We ran GW (G₀W₀@r2SCAN) on AlB₂P₂As (space group I4̄m2) and found that its calculated energy band gap is 1.42 eV. When HfAgGa₂ (space group P4/mmm) is calculated with PBEsol, the ΔHf is -0.35 eV per atom. We ran r²SCAN on MgScPtRh (space group F4̄3m) and found that its ΔHf is -1.02 eV per atom. Experimentally, MgTe (phase not stated) has a band gap of 3.49 eV. When magnesium telluride (space group R3m) is calculated with LDA, the calculated energy band gap is 2.40 eV. We ran PBEsol+DMFT on CuF3 (space group C2/m) and found that its maximum PM-phase persistent d-shell moment is 1.797 μ_B and its maximum short-time (τ = 0) d-shell moment is 1.844 μ_B. We ran PBEsol on L21 NbFe₂Al (-2% biaxial strain in the (110) plane) and found that its E_strain is 15.74 meV per atom and its mean in-plane stress σ∥ (positive = tensile) is -10.07 GPa. In the lab, YNbO4 (C2/c) shows a band gap of 4.1 eV (powder, absorption edge and luminescence excitation). We ran HSE06 on yttrium niobate (space group P2/c) and found that its calculated minimum direct energy gap is 5.325 eV and its hole eff. mass (directional harmonic avg.) is 1.678 mₑ. We ran r2SCAN+D3(BJ)-ATM on SnHfSi₂O₇ (space group C2) and found that its CBM effective mass is 1.12 mₑ.